Simulation summary

According to r2SCAN, rock-salt GeC has an electronic DOS in a window of about ±0.2 eV centered on the Fermi energy of 0.394 states/eV per atom, an average band velocity magnitude at EF of 7.146 10⁵ m/s and a total energy with respect to the R3m structure of 939.8 meV/atom.

At the PBEsol level, monoclinic Cs2NaInBr4 (space group P2/m, No. 10) shows a me* of 0.57 m0.

According to MACE-MPA-0+D3(BJ) (machine-learned potential), orthorhombic Rb2Li2ZnCdSe4 (space group C222, No. 21) has an incompressibility of 25 GPa.

According to r2SCAN, rhombohedral HfSn3S5Se3 (space group R3m, No. 160) has a cell volume per atom of 25.0 Å³ per atom.

At the optB88-vdW level, orthorhombic ScGe (space group Cmcm, No. 63) shows a calculated electronic band gap of 0.00 eV.

According to r2SCAN, tetragonal Al2SbAs (space group P-4m2, No. 115) (superlattice, 1/1 stacking) has a cell volume per atom of 26.0 Å³ per atom.

According to PET-OMat-S+D3(BJ) (machine-learned potential), trigonal Ca2VI6 (space group P-31m, No. 162) has a cell volume per atom of 36.5 Å³ per atom.

At the DD-r2SCANH level, orthorhombic Ga2SeS2 (space group Imm2, No. 44) shows a calculated electronic band gap of 2.11 eV.

At the r2SCAN+D3(BJ) level, monoclinic AsNS2F6 (space group C2/m, No. 12) (at a pressure of 1.5 GPa) shows a softest optical mode frequency at q = 0 (negative if unstable) of 68.46 cm-1.

According to PBEsol, BaAuZnIn (space group R3m) has an elastic modulus C13 of 28.34 GPa, an elastic modulus C33 of 62.92 GPa, an elastic modulus C44 of 13.27 GPa, a free-carrier plasma energy averaged over all directions of 4.362 eV, an ab-plane unscreened plasma frequency of 4.909 eV and an intraband plasma frequency ωp (E ∥ c) of 2.983 eV.

At the MACE-MPA-0 (machine-learned potential) level, tetragonal HfZr2Ru3 (space group P4/mmm, No. 123) (under uniaxial strain of -3% in the [001] direction) shows a softest optical mode frequency at q = 0 (negative if unstable) of 72.08 cm-1.

At the HSE06 level, orthorhombic MoP (space group Pnma, No. 62) (remark: doubtful: it includes the strain energy of another functional's geometry) shows an E − E(WC-type) of 112.2 meV/atom.

At the OFR2 level, beta-Ge3N4 (at a pressure of 15 GPa) shows a cell volume per atom of 11.6 Å³ per atom.

At the vdW-DF level, hexagonal KCdP (space group P63/mmc, No. 194) (remark: without LO-TO splitting) shows a highest phonon wavenumber at q = 0 (without LO–TO splitting) of 246 cm-1.

At the LDA level, rhombohedral KH (space group R3m, No. 160) shows a cell volume per atom of 20.4 Å³ per atom. Measurements on KH (Fm-3m) find a volume of 23.15 Å³/atom (diffraction).

At the PET-OMAD-S (machine-learned potential) level, rhombohedral In2Al3AsBi4 (space group R3m, No. 160) (remark: without LO-TO splitting) shows a highest phonon wavenumber at q = 0 (without LO–TO splitting) of 288 cm-1.